DFT results

| Formula | Space group | Case | Theory | Remark | Result | lab value |
|---|---|---|---|---|---|---|
| AsCoFe | F-43m, #216 | - | r2SCAN | doubtful | density 7.785 g/cm³; mean distance to the nearest neighbour 2.360 Å; lattice constant a 5.450 Å; mean distance from the Fe site to its 4 nearest neighbours 2.360 Å | - |
| BeCd7S6Se2 | P3m1, #156 | (11-20) in-plane biaxial strain of -2% | PBEsol | - | hole mass (harmonic mean over directions) 0.395 m_e; energy relative to the unstrained cell 5.204 meV/atom; mean in-plane stress, positive in tension -1.590 GPa | - |
| CoCr6Mo2Nb2Ni | P2/m, #10 | - | MACE-MPA-0 (machine-learned potential) | - | shear modulus (Hill average) 78.51 GPa; Young's modulus (Hill average) 207.8 GPa; Poisson's ratio (Hill average) 0.323; longitudinal speed of sound in a polycrystal 5.970 km/s; transverse speed of sound in a polycrystal 3.052 km/s; elastic Debye temperature 430.2 K | - |
| Ag2Pd2Sn3 | Amm2, #38 | - | PET-OMat-S (machine-learned potential) | without LO-TO splitting | highest zone-center phonon 171 cm⁻¹ | - |
| Nb2BiS6 | C2/m | - | r2SCAN | - | density of states within about 0.2 eV of the Fermi level 0.138 states/eV per atom | - |
| CdPb6S7 | I4/mmm, #139 | (001) in-plane biaxial strain of +1% | PET-OMAD-S (machine-learned potential) | - | volume 25.5 Å³ per atom | - |
| α-silver gallium oxide | R-3m, #166 | - | r2SCAN | - | theoretical smallest direct gap 2.294 eV | AgGaO2 (Pna21): band gap 2.19 eV (powder) |
| Hf2CoIn | P4/mmm | - | r2SCAN+SOC | - | magnetic moment 0.34 μB per atom | - |
| Co6Si4Ti | P-6m2, #187 | - | MS2 | - | density of states within about 0.4 eV of the Fermi level 0.673 states/eV per atom | - |
| silver niobate (AgNbO3) | C2/m, #12 | - | PBE0 | - | onset of strong absorption (10 per μm) 4.820 eV; reflectance at 589 nm 13.80 %; refractive index at 589 nm 2.182; extinction coefficient at 589 nm 0.000; refractive index at 193 nm 2.450; extinction coefficient at 193 nm 1.005 | - |
| FeCoPd4Ni10 | C2/m | - | PBEsol | - | density of states within about 0.4 eV of the Fermi level 1.279 states/eV per atom; spin polarisation near the Fermi level -52.01 %; largest spin moment on one atom 2.728 μB | - |
| GeO8Zr3 | I-42m, #121 | - | LDA | - | theoretical smallest direct gap 4.189 eV | - |
| CdCrF6 | R-3, #148 | at the lattice parameters of CdMoF6 | LDA | - | largest spin moment on one atom 1.794 μB | - |
| AsBa2BiCu2 | P-6m2, #187 | 50% unlike-species pairs, P-6m2 ordering | PET-MAD-S 1.6 (machine-learned potential) | - | energy relative to the P-6m2 order with 0% unlike pairs -11.47 meV/atom | - |
| Rb2PdSSe | C2/m | C2/m order with 100% unlike pairs | HSE06 | - | energy relative to the Imm2 order 0.952 meV/atom | - |
| SiO2 | P21/c | - | CHGNet 0.3.0+D3(BJ) (machine-learned potential) | - | volume 15.9 Å³ per atom | SiO2 (P3121): volume 12.58 Å³/atom (diffraction) |
| Al4TiZr | F-43m, #216 | - | r2SCAN | - | volume 16.7 Å³ per atom | - |
| S6Sn2W | C2/m, #12 | - | rev-vdW-DF2 | - | volume 22.4 Å³ per atom | - |
| O6SrTeZr | P312, #149 | - | SevenNet-l3i5 (machine-learned potential) | - | volume 15.4 Å³ per atom | - |
| CaMgP4Si2 | I-4, #82 | - | PET-MAD-S 1.6+D3(BJ) (machine-learned potential) | - | elastic constant C11 151.8 GPa; elastic constant C12 54.42 GPa; elastic constant C13 51.44 GPa; elastic constant C33 47.41 GPa; elastic constant C44 37.32 GPa | - |
| AuNiSb4 | P4/mmm, #123 | - | PBEsol | - | formation energy -0.01 eV per atom | - |
| Ag2Cu4In2Pd | C2/m, #12 | - | r2SCAN | - | formation energy -0.05 eV per atom | - |
| HfNbZn6 | P4/mmm | - | WC | - | theoretical band gap 0.00 eV | - |
| ZrIrSi | Pnma | - | MS1 | - | theoretical band gap 0.00 eV | band gap 0 eV (C37 (Co2Si type), a metal, no gap) |